Calculated properties

[PBE] BC2N (space group Pmm2, orthorhombic) (remark: without LO-TO splitting): top zone-centre optical mode = 1214 1/cm
[PET-OMat-S (machine-learned potential)] Al7P2As5 (space group R3m, rhombohedral): ΔEf = -0.52 eV/atom
[MACE-MPA-0 (machine-learned potential)] MgCdZn2Te4 (space group Cm): ΔEf = -0.58 eV/atom
[PBE] GaAl2PAs2 (space group P3m1) (remark: doubtful): εs = 12.4
[GFN1-xTB (tight binding)] CuRu7 (space group P4/mmm, tetragonal) (remark: doubtful: it relaxed to a cell whose proportions differ from the given one's by over 8%): cell volume per atom = 14.7 Å^3/atom
[rigid-ion Morse (force field)] Ti2CaSrO6 (space group P4mm, tetragonal), (001) plane strained biaxially by +1.2% (remark: doubtful): E(ε) − E(0) = 2.862 meV atom⁻¹, mean in-plane stress σ∥ (positive = tensile) = 3.190 GPa
[MACE-MPA-0+D3(BJ) (machine-learned potential)] Ti2ZrBa3O9 (space group P4mm, tetragonal): cell volume per atom = 13.7 Å^3/atom
[WC] magnesium scandium sulfide (space group Fd-3m, cubic): cell volume per atom = 21.4 Å^3/atom; vs experiment: volume = 21.43 Å³/atom (diffraction)
[LDA] PbSi5N8 (space group Pm, monoclinic) (remark: doubtful): harmonic mean of the directional hole effective masses = 2.012 mₑ
[PET-OMAD-S+D3(BJ) (machine-learned potential)] VCu3Se2S2 (space group Cmm2, orthorhombic), (010) plane strained biaxially by -1.2%: E(ε) − E(0) = 1.716 meV atom⁻¹, mean in-plane stress σ∥ (positive = tensile) = -1.232 GPa
[r2SCANh] Ge2N2O (space group Cmc2_1, orthorhombic): theoretical energy gap = 4.21 eV
[HSE06] NiRuSi2 (space group P2_1, monoclinic), ε_[010] = +1%, uniaxial (remark: doubtful: the gap is so narrow that the bands may be crossed or inverted): theoretical energy gap = 0.12 eV